Relaxed structures from a DFT study of Mn on Ge's site in Ge (Fd-3m)

They can include metastable forms and reference structures, such as a clean host or a free molecule. Learned potentials proposed many of the starting structures, and made any amorphous part.

A periodic cell (Ge53Mn, charge -3, net moment 2 μB), relaxed in r2SCAN with forces of up to 0.31 eV/Å left:
54
Lattice="8.5147 -8.5147 0 8.5147 0 8.5147 0 -8.5147 8.5147" pbc="T T T"
Ge 8.028 -6.703 1.994
Ge 4.982 -3.563 2.027
Ge 1.973 -0.498 2.185
Ge 6.432 -7.769 3.532
Ge 3.577 -4.941 3.536
Ge 9.249 -10.599 3.567
Ge 4.982 -6.379 4.937
Ge 7.83 -3.565 4.925
Ge 2.132 -3.548 4.942
Ge 4.971 -0.729 4.944
Ge 7.777 -9.235 4.98
Ge 10.655 -6.359 4.978
Ge 9.271 -13.472 6.381
Ge 6.375 -10.651 6.423
Ge 12.071 -10.658 6.395
Ge 3.56 -7.757 6.37
Ge 9.226 -7.806 6.393
Ge 6.378 -4.946 6.377
Ge 7.797 -12.108 7.807
Ge 4.928 -9.222 7.805
Ge 10.644 -9.233 7.814
Ge 2.104 -6.408 7.826
Ge 7.801 -6.372 7.802
Ge 13.497 -6.376 7.793
Ge 4.977 -3.546 7.831
Ge 10.63 -3.483 7.803
Ge 7.798 -0.584 7.863
Mn 9.317 -16.378 9.094
Ge 12.052 -13.487 9.183
Ge 9.221 -10.671 9.235
Ge 14.909 -10.601 9.18
Ge 6.372 -7.801 9.228
Ge 12.077 -7.804 9.234
Ge 9.224 -4.936 9.229
Ge 6.485 -13.608 9.279
Ge 3.459 -10.549 9.304
Ge 7.798 -9.23 10.641
Ge 4.945 -6.374 10.643
Ge 10.645 -6.374 10.642
Ge 7.808 -3.489 10.637
Ge 10.632 -12.11 10.654
Ge 13.502 -9.227 10.658
Ge 9.167 -13.583 12.013
Ge 6.369 -10.683 12.047
Ge 12.063 -16.32 12.101
Ge 14.911 -13.463 12.051
Ge 12.042 -10.645 12.058
Ge 9.223 -7.804 12.071
Ge 13.475 -12.057 13.479
Ge 10.636 -9.232 13.503
Ge 7.801 -6.375 13.489
Ge 14.871 -16.345 14.879
Ge 12.051 -13.454 14.934
Ge 9.138 -10.621 14.917

A periodic cell (Ge53Mn, charge -1, net moment 4 μB), relaxed in r2SCAN:
54
Lattice="8.5147 -8.5147 0 8.5147 0 8.5147 0 -8.5147 8.5147" pbc="T T T"
Ge 4.967 -3.553 2.11
Ge 7.82 -6.395 2.178
Ge 2.134 -0.692 2.183
Ge 3.55 -4.963 3.548
Ge 9.24 -10.645 3.556
Ge 6.382 -7.79 3.56
Ge 7.808 -9.225 4.958
Ge 4.952 -6.394 4.969
Ge 10.651 -6.384 4.958
Ge 2.12 -3.565 4.971
Ge 7.807 -3.532 4.967
Ge 4.985 -0.705 4.972
Ge 9.26 -13.497 6.397
Ge 12.071 -10.653 6.381
Ge 6.391 -10.638 6.39
Ge 3.538 -7.769 6.395
Ge 9.232 -7.806 6.384
Ge 6.381 -4.963 6.384
Ge 7.822 -12.07 7.788
Ge 4.963 -9.207 7.789
Ge 10.651 -9.228 7.798
Ge 2.072 -6.451 7.842
Ge 7.811 -6.381 7.798
Ge 13.486 -6.393 7.786
Ge 4.966 -3.55 7.819
Ge 10.632 -3.534 7.793
Ge 7.854 -0.655 7.82
Ge 6.415 -13.507 9.211
Ge 12.047 -13.508 9.16
Ge 3.531 -10.615 9.214
Ge 9.232 -10.649 9.228
Ge 14.921 -10.622 9.157
Ge 6.39 -7.801 9.227
Ge 12.07 -7.804 9.227
Ge 9.229 -4.959 9.232
Mn 9.215 -16.34 9.299
Ge 10.655 -12.087 10.622
Ge 7.817 -9.218 10.639
Ge 13.506 -9.229 10.623
Ge 4.955 -6.377 10.624
Ge 10.644 -6.39 10.641
Ge 7.801 -3.519 10.621
Ge 14.907 -13.475 12.043
Ge 12.068 -10.645 12.044
Ge 12.084 -16.329 12.076
Ge 9.216 -13.472 12.075
Ge 6.385 -10.643 12.051
Ge 9.231 -7.803 12.081
Ge 13.488 -12.058 13.468
Ge 10.656 -9.232 13.488
Ge 7.801 -6.376 13.486
Ge 14.909 -16.348 14.9
Ge 12.063 -13.472 14.898
Ge 9.193 -10.636 14.899

A periodic cell (Ge53Mn, net moment 3 μB), relaxed in HSE06:
54
Lattice="8.5147 -8.5147 0 8.5147 0 8.5147 0 -8.5147 8.5147" pbc="T T T"
Ge 4.968 -3.546 2.141
Ge 7.736 -6.334 2.154
Ge 2.185 -0.773 2.154
Ge 9.223 -10.658 3.542
Ge 6.366 -7.803 3.545
Ge 3.542 -4.97 3.55
Ge 7.808 -9.219 4.941
Ge 10.641 -6.39 4.944
Ge 4.957 -6.387 4.97
Ge 2.127 -3.558 4.972
Ge 7.805 -3.539 4.974
Ge 4.975 -0.71 4.972
Ge 9.255 -13.493 6.407
Ge 6.393 -10.636 6.367
Ge 12.058 -10.64 6.38
Ge 3.539 -7.769 6.404
Ge 9.224 -7.805 6.374
Ge 6.389 -4.971 6.381
Ge 7.821 -12.051 7.778
Ge 4.979 -9.208 7.776
Ge 10.64 -9.22 7.794
Ge 7.81 -6.388 7.793
Ge 13.467 -6.392 7.783
Ge 4.964 -3.551 7.784
Ge 10.638 -3.562 7.785
Ge 2.129 -6.392 7.863
Ge 7.78 -0.728 7.851
Ge 6.368 -13.458 9.176
Ge 12.076 -13.468 9.185
Ge 3.572 -10.659 9.175
Ge 14.875 -10.667 9.197
Ge 9.227 -10.64 9.226
Ge 6.389 -7.803 9.225
Ge 12.06 -7.806 9.227
Ge 9.222 -4.969 9.227
Mn 9.214 -16.329 9.296
Ge 10.663 -12.058 10.621
Ge 7.816 -9.213 10.638
Ge 13.48 -9.235 10.627
Ge 4.972 -6.367 10.621
Ge 10.637 -6.391 10.639
Ge 7.793 -3.548 10.627
Ge 12.08 -16.311 12.049
Ge 9.236 -13.468 12.047
Ge 14.909 -13.487 12.064
Ge 6.396 -10.635 12.063
Ge 12.057 -10.635 12.065
Ge 9.226 -7.803 12.083
Ge 13.485 -12.058 13.462
Ge 10.654 -9.213 13.497
Ge 7.814 -6.378 13.497
Ge 14.912 -16.326 14.912
Ge 12.062 -13.482 14.877
Ge 9.223 -10.628 14.915

A periodic cell (Ge53Mn, charge -1, net moment 4 μB), relaxed in HSE06:
54
Lattice="8.5147 -8.5147 0 8.5147 0 8.5147 0 -8.5147 8.5147" pbc="T T T"
Ge 4.966 -3.549 2.118
Ge 7.797 -6.372 2.202
Ge 2.148 -0.711 2.203
Ge 3.546 -4.967 3.548
Ge 9.235 -10.656 3.562
Ge 6.369 -7.794 3.564
Ge 7.803 -9.226 4.959
Ge 4.952 -6.393 4.971
Ge 10.652 -6.378 4.965
Ge 2.12 -3.563 4.972
Ge 7.81 -3.535 4.969
Ge 4.979 -0.705 4.969
Ge 9.257 -13.498 6.389
Ge 12.072 -10.655 6.38
Ge 6.384 -10.645 6.386
Ge 3.534 -7.772 6.385
Ge 9.226 -7.803 6.386
Ge 6.375 -4.957 6.38
Ge 7.82 -12.072 7.784
Ge 4.959 -9.209 7.783
Ge 10.65 -9.229 7.793
Ge 2.08 -6.441 7.821
Ge 7.8 -6.379 7.794
Ge 13.493 -6.397 7.784
Ge 4.964 -3.551 7.817
Ge 10.631 -3.534 7.787
Ge 7.841 -0.665 7.802
Ge 6.407 -13.5 9.212
Ge 12.042 -13.503 9.154
Ge 9.23 -10.65 9.225
Ge 3.53 -10.62 9.213
Ge 14.918 -10.624 9.152
Ge 6.379 -7.8 9.225
Ge 12.071 -7.807 9.225
Ge 9.221 -4.957 9.225
Mn 9.21 -16.335 9.307
Ge 10.659 -12.085 10.618
Ge 7.81 -9.22 10.632
Ge 13.509 -9.233 10.617
Ge 4.946 -6.37 10.618
Ge 10.64 -6.389 10.633
Ge 7.796 -3.518 10.617
Ge 14.907 -13.479 12.038
Ge 12.064 -10.637 12.039
Ge 12.086 -16.32 12.081
Ge 9.225 -13.463 12.079
Ge 6.387 -10.643 12.059
Ge 9.225 -7.804 12.073
Ge 13.485 -12.059 13.454
Ge 10.653 -9.23 13.48
Ge 7.799 -6.375 13.48
Ge 14.909 -16.348 14.891
Ge 12.072 -13.471 14.902
Ge 9.195 -10.632 14.895

A periodic cell (Ge53Mn, charge -2, net moment 5 μB), relaxed in HSE06:
54
Lattice="8.5147 -8.5147 0 8.5147 0 8.5147 0 -8.5147 8.5147" pbc="T T T"
Ge 7.781 -6.344 2.123
Ge 4.966 -3.549 2.13
Ge 2.167 -0.739 2.123
Ge 9.272 -10.645 3.549
Ge 6.389 -7.754 3.546
Ge 3.547 -4.968 3.574
Ge 7.814 -9.215 4.925
Ge 10.642 -6.388 4.93
Ge 4.952 -6.412 4.98
Ge 2.104 -3.563 4.982
Ge 7.824 -3.537 4.979
Ge 4.978 -0.688 4.977
Ge 9.257 -13.502 6.405
Ge 12.077 -10.659 6.387
Ge 6.394 -10.632 6.367
Ge 3.525 -7.769 6.405
Ge 9.226 -7.802 6.38
Ge 6.368 -4.954 6.387
Ge 7.8 -12.074 7.781
Ge 4.951 -9.228 7.782
Ge 10.65 -9.228 7.793
Ge 2.051 -6.46 7.833
Ge 7.799 -6.38 7.793
Ge 13.5 -6.378 7.783
Ge 4.963 -3.551 7.836
Ge 10.652 -3.532 7.782
Ge 7.867 -0.65 7.804
Ge 6.372 -13.462 9.249
Ge 12.027 -13.515 9.158
Ge 3.566 -10.659 9.249
Ge 9.223 -10.654 9.223
Ge 14.932 -10.612 9.153
Ge 6.372 -7.806 9.223
Ge 12.077 -7.8 9.221
Ge 9.229 -4.954 9.221
Mn 9.205 -16.34 9.355
Ge 10.647 -12.093 10.624
Ge 7.804 -9.224 10.638
Ge 13.522 -9.218 10.62
Ge 4.933 -6.383 10.624
Ge 10.646 -6.384 10.637
Ge 7.809 -3.51 10.62
Ge 14.909 -13.482 12.027
Ge 12.064 -10.633 12.027
Ge 12.067 -16.36 12.065
Ge 9.186 -13.473 12.068
Ge 6.386 -10.642 12.086
Ge 9.225 -7.804 12.078
Ge 13.486 -12.058 13.445
Ge 10.658 -9.233 13.482
Ge 7.795 -6.372 13.482
Ge 14.917 -16.349 14.91
Ge 12.063 -13.483 14.883
Ge 9.197 -10.629 14.91

A periodic cell (Ge53Mn, charge +1, net moment 2 μB), relaxed in HSE06:
54
Lattice="8.5147 -8.5147 0 8.5147 0 8.5147 0 -8.5147 8.5147" pbc="T T T"
Ge 4.968 -3.547 2.143
Ge 7.71 -6.35 2.179
Ge 2.225 -0.745 2.175
Ge 9.217 -10.635 3.542
Ge 3.537 -4.97 3.547
Ge 6.339 -7.816 3.569
Ge 7.803 -9.208 4.958
Ge 4.93 -6.378 4.993
Ge 10.644 -6.395 4.958
Ge 2.132 -3.543 4.967
Ge 7.798 -3.548 4.967
Ge 4.997 -0.711 4.984
Ge 9.237 -13.499 6.393
Ge 6.408 -10.655 6.367
Ge 12.063 -10.631 6.384
Ge 3.56 -7.855 6.386
Ge 9.225 -7.802 6.383
Ge 6.385 -4.972 6.387
Ge 7.819 -12.064 7.795
Ge 5.004 -9.236 7.796
Ge 10.637 -9.222 7.797
Ge 2.165 -6.402 7.794
Ge 7.812 -6.383 7.798
Ge 13.45 -6.373 7.795
Ge 4.964 -3.545 7.79
Ge 10.636 -3.547 7.796
Ge 7.764 -0.71 7.782
Ge 6.368 -13.469 9.194
Ge 12.083 -13.487 9.202
Ge 3.57 -10.654 9.193
Ge 9.23 -10.649 9.22
Ge 14.882 -10.639 9.208
Ge 6.406 -7.808 9.222
Ge 12.046 -7.798 9.22
Ge 9.222 -4.958 9.222
Mn 9.212 -16.324 9.303
Ge 10.648 -12.077 10.618
Ge 7.817 -9.226 10.635
Ge 13.46 -9.221 10.628
Ge 4.992 -6.381 10.626
Ge 10.633 -6.382 10.636
Ge 7.802 -3.531 10.622
Ge 12.059 -10.657 12.05
Ge 12.107 -16.296 12.078
Ge 9.233 -13.484 12.055
Ge 14.912 -13.467 12.055
Ge 6.396 -10.635 12.06
Ge 9.227 -7.806 12.059
Ge 13.482 -12.061 13.47
Ge 10.64 -9.233 13.465
Ge 7.815 -6.377 13.466
Ge 14.894 -16.271 14.898
Ge 12.048 -13.469 14.883
Ge 9.226 -10.63 14.904

A periodic cell (Ge53Mn, charge -3, net moment 2 μB), relaxed in HSE06 with forces of up to 0.20 eV/Å left:
54
Lattice="8.5147 -8.5147 0 8.5147 0 8.5147 0 -8.5147 8.5147" pbc="T T T"
Ge 4.971 -3.545 1.995
Ge 7.972 -6.588 2.226
Ge 1.958 -0.506 2.242
Ge 3.578 -4.939 3.506
Ge 9.216 -10.614 3.577
Ge 6.4 -7.836 3.579
Ge 4.982 -6.375 4.914
Ge 2.137 -3.545 4.92
Ge 7.807 -3.548 4.914
Ge 4.965 -0.72 4.919
Ge 7.774 -9.26 5.03
Ge 10.69 -6.343 5.027
Ge 3.576 -7.761 6.341
Ge 9.27 -13.467 6.354
Ge 12.068 -10.657 6.373
Ge 9.23 -7.805 6.402
Ge 6.384 -4.962 6.37
Ge 6.354 -10.678 6.464
Ge 2.154 -6.381 7.738
Ge 7.809 -12.128 7.817
Ge 4.915 -9.213 7.812
Ge 10.652 -9.239 7.804
Ge 7.804 -6.373 7.802
Ge 13.533 -6.394 7.805
Ge 4.974 -3.547 7.803
Ge 10.632 -3.469 7.814
Ge 7.789 -0.684 7.767
Mn 9.254 -16.31 9.112
Ge 12.056 -13.497 9.157
Ge 9.221 -10.672 9.227
Ge 14.911 -10.624 9.164
Ge 6.369 -7.804 9.225
Ge 12.078 -7.809 9.229
Ge 9.223 -4.938 9.23
Ge 6.499 -13.62 9.306
Ge 3.425 -10.513 9.314
Ge 10.651 -12.106 10.622
Ge 7.801 -9.231 10.624
Ge 13.503 -9.239 10.629
Ge 4.944 -6.37 10.627
Ge 10.648 -6.377 10.626
Ge 7.801 -3.502 10.628
Ge 6.355 -10.678 12.022
Ge 12.054 -16.294 12.105
Ge 9.24 -13.524 12.09
Ge 14.901 -13.47 12.06
Ge 12.051 -10.654 12.061
Ge 9.219 -7.805 12.06
Ge 13.477 -12.061 13.483
Ge 10.64 -9.224 13.477
Ge 7.802 -6.381 13.475
Ge 14.876 -16.365 14.868
Ge 9.163 -10.646 14.883
Ge 12.083 -13.442 14.993

A periodic cell (Ge53Mn, charge -3, net moment 4 μB), relaxed in HSE06 with forces of up to 0.12 eV/Å left:
54
Lattice="8.5147 -8.5147 0 8.5147 0 8.5147 0 -8.5147 8.5147" pbc="T T T"
Ge 7.79 -6.341 2.096
Ge 4.971 -3.544 2.125
Ge 2.167 -0.734 2.095
Ge 9.276 -10.634 3.537
Ge 6.402 -7.75 3.534
Ge 3.55 -4.967 3.569
Ge 7.824 -9.205 4.921
Ge 10.635 -6.393 4.922
Ge 4.964 -6.408 4.97
Ge 2.111 -3.552 4.971
Ge 7.823 -3.545 4.962
Ge 4.97 -0.687 4.961
Ge 9.264 -13.489 6.398
Ge 12.074 -10.656 6.396
Ge 6.401 -10.627 6.364
Ge 3.538 -7.765 6.399
Ge 9.226 -7.803 6.394
Ge 6.372 -4.957 6.397
Ge 7.814 -12.061 7.783
Ge 4.964 -9.218 7.784
Ge 10.65 -9.225 7.788
Ge 2.083 -6.429 7.821
Ge 7.8 -6.382 7.79
Ge 13.492 -6.386 7.788
Ge 4.962 -3.553 7.818
Ge 10.64 -3.544 7.787
Ge 7.844 -0.675 7.802
Ge 6.371 -13.458 9.237
Ge 12.04 -13.503 9.177
Ge 3.568 -10.662 9.236
Ge 9.228 -10.65 9.239
Ge 14.919 -10.625 9.167
Ge 6.375 -7.804 9.241
Ge 12.069 -7.805 9.237
Ge 9.219 -4.962 9.238
Mn 9.211 -16.332 9.297
Ge 10.65 -12.091 10.624
Ge 7.808 -9.221 10.636
Ge 13.518 -9.219 10.628
Ge 4.933 -6.383 10.626
Ge 10.641 -6.388 10.649
Ge 7.805 -3.515 10.63
Ge 14.901 -13.484 12.047
Ge 12.063 -10.637 12.046
Ge 12.056 -16.367 12.066
Ge 9.182 -13.48 12.068
Ge 6.386 -10.642 12.09
Ge 9.219 -7.809 12.096
Ge 13.482 -12.06 13.462
Ge 10.654 -9.233 13.495
Ge 7.795 -6.374 13.496
Ge 14.905 -16.362 14.913
Ge 12.052 -13.494 14.891
Ge 9.184 -10.642 14.911

A periodic cell (Ge53Mn, charge +1, net moment 4 μB), relaxed in HSE06:
54
Lattice="8.5147 -8.5147 0 8.5147 0 8.5147 0 -8.5147 8.5147" pbc="T T T"
Ge 4.969 -3.545 2.143
Ge 7.697 -6.296 2.176
Ge 2.223 -0.813 2.176
Ge 9.223 -10.662 3.533
Ge 6.361 -7.802 3.536
Ge 3.543 -4.97 3.542
Ge 7.81 -9.216 4.941
Ge 10.64 -6.392 4.941
Ge 4.953 -6.388 4.984
Ge 2.125 -3.562 4.985
Ge 7.809 -3.534 4.984
Ge 4.981 -0.706 4.983
Ge 9.259 -13.503 6.406
Ge 6.395 -10.634 6.355
Ge 12.064 -10.643 6.372
Ge 3.529 -7.766 6.404
Ge 9.225 -7.804 6.363
Ge 6.386 -4.965 6.372
Ge 7.824 -12.047 7.778
Ge 4.983 -9.205 7.777
Ge 10.642 -9.22 7.794
Ge 7.809 -6.387 7.793
Ge 13.464 -6.394 7.782
Ge 4.965 -3.55 7.803
Ge 10.636 -3.565 7.782
Ge 2.124 -6.397 7.877
Ge 7.784 -0.725 7.862
Ge 6.362 -13.451 9.155
Ge 12.07 -13.474 9.178
Ge 3.578 -10.666 9.154
Ge 14.882 -10.661 9.193
Ge 9.228 -10.638 9.216
Ge 6.391 -7.801 9.216
Ge 12.059 -7.806 9.216
Ge 9.222 -4.969 9.216
Mn 9.214 -16.329 9.344
Ge 10.662 -12.056 10.624
Ge 7.816 -9.214 10.642
Ge 13.476 -9.234 10.631
Ge 4.974 -6.368 10.624
Ge 10.638 -6.39 10.642
Ge 7.794 -3.552 10.631
Ge 12.082 -16.314 12.038
Ge 9.233 -13.467 12.036
Ge 14.91 -13.49 12.059
Ge 6.397 -10.634 12.056
Ge 12.055 -10.633 12.06
Ge 9.226 -7.803 12.074
Ge 13.485 -12.06 13.465
Ge 10.651 -9.211 13.503
Ge 7.816 -6.381 13.503
Ge 14.922 -16.33 14.913
Ge 12.058 -13.487 14.866
Ge 9.218 -10.62 14.915

A periodic cell (Ge53Mn, charge -2, net moment 3 μB), relaxed in HSE06 with forces of up to 0.14 eV/Å left:
54
Lattice="8.5147 -8.5147 0 8.5147 0 8.5147 0 -8.5147 8.5147" pbc="T T T"
Ge 4.966 -3.548 2.023
Ge 7.973 -6.555 2.22
Ge 1.972 -0.528 2.222
Ge 3.574 -4.941 3.521
Ge 9.23 -10.625 3.575
Ge 6.396 -7.806 3.579
Ge 4.963 -6.381 4.937
Ge 2.132 -3.555 4.937
Ge 7.797 -3.547 4.935
Ge 4.965 -0.719 4.934
Ge 7.78 -9.251 5
Ge 10.673 -6.354 5.006
Ge 9.262 -13.474 6.369
Ge 6.368 -10.665 6.434
Ge 12.068 -10.654 6.379
Ge 3.563 -7.771 6.363
Ge 9.225 -7.805 6.393
Ge 6.377 -4.959 6.38
Ge 7.802 -12.112 7.81
Ge 4.923 -9.227 7.807
Ge 10.648 -9.231 7.806
Ge 2.11 -6.419 7.772
Ge 7.8 -6.379 7.806
Ge 13.526 -6.384 7.804
Ge 4.966 -3.548 7.816
Ge 10.644 -3.497 7.808
Ge 7.818 -0.68 7.754
Mn 9.217 -16.329 9.173
Ge 12.045 -13.502 9.155
Ge 9.222 -10.666 9.227
Ge 14.921 -10.62 9.153
Ge 6.366 -7.806 9.227
Ge 12.083 -7.803 9.225
Ge 9.227 -4.943 9.226
Ge 6.485 -13.589 9.299
Ge 3.444 -10.539 9.3
Ge 10.654 -12.096 10.627
Ge 7.801 -9.229 10.634
Ge 13.519 -9.229 10.625
Ge 4.938 -6.373 10.628
Ge 10.649 -6.379 10.632
Ge 7.804 -3.504 10.625
Ge 14.907 -13.474 12.038
Ge 6.359 -10.67 12.031
Ge 12.066 -10.641 12.039
Ge 12.057 -16.306 12.096
Ge 9.232 -13.494 12.091
Ge 9.225 -7.803 12.063
Ge 13.485 -12.059 13.466
Ge 10.652 -9.23 13.477
Ge 7.8 -6.375 13.477
Ge 14.882 -16.352 14.866
Ge 12.086 -13.453 14.95
Ge 9.188 -10.654 14.874

A periodic cell (Ge53Mn, charge -2, net moment 5 μB), relaxed in HSE06 with forces of up to 0.17 eV/Å left:
54
Lattice="8.5147 -8.5147 0 8.5147 0 8.5147 0 -8.5147 8.5147" pbc="T T T"
Ge 7.792 -6.363 2.115
Ge 4.967 -3.547 2.122
Ge 2.151 -0.723 2.115
Ge 9.271 -10.635 3.545
Ge 6.394 -7.758 3.544
Ge 3.549 -4.966 3.568
Ge 7.815 -9.213 4.93
Ge 10.637 -6.392 4.934
Ge 4.958 -6.412 4.972
Ge 2.104 -3.556 4.973
Ge 7.828 -3.541 4.97
Ge 4.973 -0.685 4.97
Ge 9.262 -13.493 6.4
Ge 12.073 -10.654 6.386
Ge 6.397 -10.631 6.373
Ge 3.535 -7.766 6.401
Ge 9.225 -7.804 6.387
Ge 6.374 -4.957 6.386
Ge 7.802 -12.075 7.788
Ge 4.953 -9.226 7.789
Ge 10.648 -9.228 7.799
Ge 2.084 -6.428 7.816
Ge 7.801 -6.381 7.799
Ge 13.497 -6.382 7.789
Ge 4.965 -3.549 7.83
Ge 10.648 -3.534 7.789
Ge 7.842 -0.674 7.796
Ge 12.039 -13.505 9.168
Ge 9.223 -10.654 9.228
Ge 14.924 -10.619 9.164
Ge 6.375 -7.806 9.228
Ge 12.074 -7.802 9.227
Ge 9.227 -4.955 9.227
Mn 9.213 -16.331 9.281
Ge 6.377 -13.471 9.255
Ge 3.558 -10.652 9.255
Ge 10.645 -12.091 10.63
Ge 7.806 -9.223 10.641
Ge 13.517 -9.22 10.627
Ge 4.938 -6.384 10.63
Ge 10.644 -6.385 10.641
Ge 7.809 -3.512 10.628
Ge 14.907 -13.48 12.039
Ge 12.064 -10.636 12.039
Ge 12.059 -16.359 12.061
Ge 9.185 -13.484 12.063
Ge 6.386 -10.643 12.081
Ge 9.225 -7.804 12.08
Ge 13.484 -12.06 13.458
Ge 10.655 -9.231 13.487
Ge 7.798 -6.375 13.487
Ge 14.91 -16.353 14.909
Ge 12.058 -13.487 14.889
Ge 9.192 -10.635 14.907

A periodic cell (Ge53Mn, net moment 3 μB), relaxed in DD-RSH-CAM:
54
Lattice="8.5147 -8.5147 0 8.5147 0 8.5147 0 -8.5147 8.5147" pbc="T T T"
Ge 4.969 -3.545 2.126
Ge 7.711 -6.304 2.192
Ge 2.213 -0.802 2.192
Ge 9.219 -10.663 3.548
Ge 6.363 -7.806 3.549
Ge 3.548 -4.965 3.548
Ge 7.813 -9.214 4.942
Ge 10.638 -6.393 4.943
Ge 4.953 -6.394 4.971
Ge 2.12 -3.562 4.973
Ge 7.813 -3.534 4.971
Ge 4.979 -0.701 4.969
Ge 9.255 -13.493 6.407
Ge 6.395 -10.634 6.367
Ge 12.064 -10.643 6.374
Ge 3.538 -7.77 6.405
Ge 9.226 -7.803 6.379
Ge 6.386 -4.965 6.374
Ge 7.821 -12.05 7.781
Ge 4.98 -9.207 7.779
Ge 10.645 -9.224 7.789
Ge 2.133 -6.386 7.838
Ge 7.805 -6.384 7.789
Ge 13.469 -6.394 7.784
Ge 4.963 -3.552 7.791
Ge 10.637 -3.561 7.786
Ge 7.769 -0.741 7.816
Ge 6.371 -13.461 9.18
Ge 12.068 -13.475 9.184
Ge 3.569 -10.656 9.179
Ge 14.882 -10.661 9.196
Ge 9.226 -10.636 9.225
Ge 6.393 -7.803 9.225
Ge 12.057 -7.804 9.223
Ge 9.224 -4.972 9.224
Mn 9.21 -16.333 9.314
Ge 10.66 -12.057 10.618
Ge 7.814 -9.216 10.64
Ge 13.479 -9.231 10.621
Ge 4.972 -6.37 10.617
Ge 10.64 -6.388 10.641
Ge 7.797 -3.55 10.622
Ge 12.084 -16.31 12.052
Ge 9.238 -13.463 12.052
Ge 14.908 -13.486 12.062
Ge 6.392 -10.638 12.061
Ge 12.059 -10.634 12.062
Ge 9.226 -7.802 12.079
Ge 13.484 -12.06 13.464
Ge 10.653 -9.213 13.493
Ge 7.814 -6.379 13.494
Ge 14.912 -16.327 14.911
Ge 12.058 -13.486 14.879
Ge 9.222 -10.629 14.912

A periodic cell (Ge53Mn, charge -1, net moment 4 μB), relaxed in DD-RSH-CAM:
54
Lattice="8.5147 -8.5147 0 8.5147 0 8.5147 0 -8.5147 8.5147" pbc="T T T"
Ge 4.966 -3.549 2.12
Ge 7.77 -6.341 2.216
Ge 2.177 -0.741 2.217
Ge 3.545 -4.968 3.546
Ge 9.236 -10.662 3.566
Ge 6.364 -7.792 3.567
Ge 7.802 -9.226 4.958
Ge 4.95 -6.391 4.972
Ge 10.653 -6.377 4.965
Ge 2.122 -3.565 4.973
Ge 7.807 -3.534 4.97
Ge 4.98 -0.708 4.97
Ge 9.257 -13.494 6.385
Ge 12.072 -10.655 6.38
Ge 6.384 -10.645 6.384
Ge 3.536 -7.772 6.382
Ge 9.226 -7.803 6.384
Ge 6.375 -4.958 6.38
Ge 7.819 -12.071 7.783
Ge 4.959 -9.21 7.782
Ge 10.65 -9.229 7.794
Ge 2.088 -6.431 7.81
Ge 7.8 -6.379 7.795
Ge 13.492 -6.397 7.784
Ge 4.964 -3.551 7.817
Ge 10.632 -3.535 7.786
Ge 7.831 -0.677 7.788
Ge 14.916 -10.626 9.15
Ge 6.396 -13.489 9.209
Ge 12.044 -13.502 9.153
Ge 9.23 -10.651 9.225
Ge 3.542 -10.631 9.21
Ge 6.378 -7.8 9.225
Ge 12.072 -7.808 9.224
Ge 9.221 -4.957 9.225
Mn 9.209 -16.336 9.321
Ge 10.66 -12.085 10.618
Ge 7.811 -9.219 10.631
Ge 13.511 -9.234 10.617
Ge 4.945 -6.369 10.619
Ge 10.639 -6.39 10.632
Ge 7.795 -3.517 10.617
Ge 14.907 -13.478 12.036
Ge 12.065 -10.638 12.037
Ge 12.092 -16.321 12.085
Ge 9.224 -13.456 12.083
Ge 6.388 -10.642 12.056
Ge 9.225 -7.804 12.075
Ge 13.485 -12.059 13.455
Ge 10.655 -9.232 13.48
Ge 7.798 -6.374 13.48
Ge 14.906 -16.348 14.887
Ge 12.072 -13.471 14.902
Ge 9.196 -10.636 14.89

A periodic cell (Ge53Mn, charge -2, net moment 5 μB), relaxed in DD-RSH-CAM:
54
Lattice="8.5147 -8.5147 0 8.5147 0 8.5147 0 -8.5147 8.5147" pbc="T T T"
Ge 7.759 -6.319 2.14
Ge 4.966 -3.549 2.134
Ge 2.191 -0.762 2.14
Ge 9.272 -10.651 3.555
Ge 6.383 -7.755 3.552
Ge 3.546 -4.969 3.574
Ge 7.815 -9.214 4.924
Ge 10.641 -6.388 4.93
Ge 4.95 -6.41 4.982
Ge 2.106 -3.565 4.984
Ge 7.822 -3.535 4.981
Ge 4.979 -0.691 4.979
Ge 9.254 -13.499 6.403
Ge 12.076 -10.659 6.388
Ge 6.395 -10.631 6.364
Ge 3.527 -7.772 6.403
Ge 9.226 -7.802 6.381
Ge 6.368 -4.955 6.388
Ge 7.8 -12.071 7.779
Ge 4.953 -9.228 7.78
Ge 10.65 -9.228 7.794
Ge 2.061 -6.45 7.82
Ge 7.799 -6.38 7.794
Ge 13.498 -6.378 7.781
Ge 4.963 -3.552 7.835
Ge 10.653 -3.536 7.781
Ge 7.856 -0.662 7.787
Ge 6.364 -13.454 9.244
Ge 12.029 -13.514 9.156
Ge 3.574 -10.667 9.244
Ge 9.223 -10.655 9.223
Ge 14.93 -10.614 9.152
Ge 6.372 -7.806 9.223
Ge 12.078 -7.8 9.221
Ge 9.229 -4.953 9.221
Mn 9.203 -16.341 9.367
Ge 10.648 -12.093 10.623
Ge 7.805 -9.223 10.637
Ge 13.524 -9.218 10.619
Ge 4.932 -6.382 10.623
Ge 10.645 -6.385 10.637
Ge 7.809 -3.508 10.619
Ge 14.908 -13.48 12.024
Ge 12.066 -10.633 12.025
Ge 12.074 -16.359 12.072
Ge 9.188 -13.466 12.074
Ge 6.388 -10.641 12.085
Ge 9.225 -7.803 12.08
Ge 13.486 -12.058 13.444
Ge 10.66 -9.235 13.48
Ge 7.794 -6.369 13.48
Ge 14.913 -16.345 14.906
Ge 12.063 -13.484 14.88
Ge 9.201 -10.633 14.906
